Computed values

compound  symmetry  case  theory  remark  result  measured
barium tantalum phosphide BaTaP2  #166  -  rev-vdW-DF2  without LO-TO splitting  highest Γ-point phonon frequency 341 cm⁻¹  -
strontium lead tungsten oxide SrPbW2O8  #82  -  GAM  -  enthalpy of formation -2.03 eV/atom  -
C22F14  C2/m  at 4 GPa  PET-OMAD-S+D3(BJ) (machine-learned potential)  -  mean atomic volume 10.4 Å³/atom  C22F14 (C2/m) at ambient pressure: volume = 12.50 Å³/atom (diffraction)
LuScH2Br4  #174  -  r2SCAN+D3(BJ)  -  enthalpy of formation -1.74 eV/atom  -
scandium zinc aluminum oxide ScZn3AlO6  #160  at 1.5 GPa  evGW0@r2SCAN  -  theoretical bandgap 4.51 eV  -
Nb5CoZn4 intermetallic  #123  on the lattice of Hf5CoZn4  r²SCAN  -  DOS within ~0.2 eV of EF 0.805 states/eV per atom; spin polarization ratio near the Fermi energy 3.31 %; C11 70.29 GPa; C12 115.8 GPa; C13 136.0 GPa; C33 52.20 GPa  -
Sr4Pb3O10  I4/mmm  -  HSE  -  enthalpy of formation -1.80 eV/atom  -
BaCaBiBr  R-3m  -4.5% uniaxial strain along [1-100]  r²SCAN  -  cell length a 5.152 Å; cell length c 39.83 Å; density 4.920 g cm⁻³; ⟨dNN⟩ 3.201 Å; d_min(Bi–first shell) 3.155 Å; longest center-to-vertex distance in the Bi coordination polyhedron 3.778 Å  -
CoAu3Ni3 intermetallic  #44  -  r²SCAN  -  magnetic moment 0.51 μB per atom  -
Co3Pd4Ni  Pmm2  +1% uniaxial strain along [010]  PET-OMat-S (machine-learned potential)  -  strain energy 0.892 meV atom⁻¹; axial stress under uniaxial loading (tensile positive) 2.138 GPa  -
lead(II) sulfide (PbS)  #38  -  evGW@r2SCAN  -  theoretical bandgap 0.60 eV  PbS (phase not stated): band gap = 0.41 eV (bulk value)
In2VF6  C2/m  spins alternating (110) planes  BLYP  doubtful: it includes the strain energy of another functional's geometry  ΔE with respect to the FM-initialized state -6.95 meV per V atom  -
scandium iron vanadium oxide Sc2FeVO6  #146  -2.4% biaxial strain in the (0001) plane  rMS-RPBEl  -  magnetic moment 0.64 μB per atom  -
Cd4Pd2GaAl  P-6m2  +2.4% biaxial strain in the (0001) plane  r2SCAN-L  doubtful  strain energy 11.77 meV atom⁻¹  -
lead tin titanium oxide Pb2SnTi3O9  #123  -  GGA-PBEsol  doubtful  electron effective mass 0.62 m_0  -
MnFe2SiGe  P2/m  -  GGA-PBEsol  -  magnetic moment 0.94 μB per atom  -
YZn2Ga2 intermetallic  #139  -  PET-OMat-S (machine-learned potential)  -  wavenumber of the lowest-lying optical phonon at the Brillouin zone centre (negative if imaginary) 67.04 cm⁻¹  -
sodium zinc tin selenide Na2ZnSnSe4  #121  at 1 GPa  revTPSS  -  orientationally averaged effective hole mass (harmonic average) 0.587 m_0  -
magnesium mercury zinc sulfide Mg3HgZn2S6  #1  P1 order with 50% unlike pairs  PET-MAD-S 1.6 (machine-learned potential)  -  mean atomic volume 22.2 Å³/atom  -
RuCo4NiTi2 intermetallic  #166  -  r²SCAN  doubtful  density 8.129 g cm⁻³; ⟨dNN⟩ 2.499 Å; cell length a 4.126 Å; cell length c 20.42 Å; mean distance d_avg of the 14 nearest atoms from the Ti site 2.706 Å  -
FePSe  #14  +1.5% uniaxial strain along [001], other dimensions held  HSE  -  theoretical bandgap 1.09 eV  -
strontium vanadium fluoride SrVF6  #225  -  DFT-LDA  doubtful: it includes the strain energy of another functional's geometry  enthalpy of formation -3.44 eV/atom  -
Ru2CoNiAl4 intermetallic  #99  on the lattice of Ru2PtNiAl4  r²SCAN  -  C33 301.6 GPa; C44 105.7 GPa; VRH Poisson's ratio 0.235; longitudinal sound velocity vl (polycrystalline) 6.542 km/s; transverse sound velocity vt of the polycrystalline aggregate 3.848 km/s; Debye temperature (elastic) 537.6 K  -
NiAgCo3 intermetallic  #8  -  GGA-PBEsol  -  enthalpy of formation 0.22 eV/atom  -
Cu2AlIn5P4S4  #121  -  MACE-MPA-0 (machine-learned potential)  -  mean atomic volume 23.5 Å³/atom  -
C6H22F4N2Sn  P-1  -  r²SCAN  doubtful: it includes the strain energy of another functional's geometry  enthalpy of formation -0.59 eV/atom  -
potassium lead tantalum oxide KPbTa2O6  #225  -2% uniaxial strain along [110]  OFR2  -  DOS within ~0.2 eV of EF 0.242 states/eV per atom  -
B2 neptunium monoselenide  -  -  PBEsol+SOC  -  DOS within ~0.2 eV of EF 2.290 states/eV per atom; maximum local spin moment 3.899 Bohr magnetons; magnitude of the largest atomic orbital magnetic moment 3.011 Bohr magnetons  NpSe (Fm-3m): ordered moment = 1.3 μB (for Np)
C16H10HgN4S4  #5  at 3 GPa  r2SCAN+D4  -  mean atomic volume 10.6 Å³/atom  C16H10HgN4S4 (C2) at ambient pressure: volume = 12.51 Å³/atom (105 K, diffraction)
Ni2AgCu3Al2  R3m  -  PBEsol+DMFT  -  long-time d-shell moment in the paramagnet (maximum over sites) 0.073 Bohr magnetons; instantaneous d-shell moment (maximum over sites) 0.956 Bohr magnetons; quasiparticle mass renormalisation 1.194  -
indium aluminum gallium selenide In2AlGaSe6  #1  +1.5% uniaxial strain along [001]  r²SCAN  doubtful  orientationally averaged effective hole mass (harmonic average) 0.470 m_0  -
Hf3ZrO2Te2  #156  -  GGA-PBEsol  -  enthalpy of formation -1.36 eV/atom  -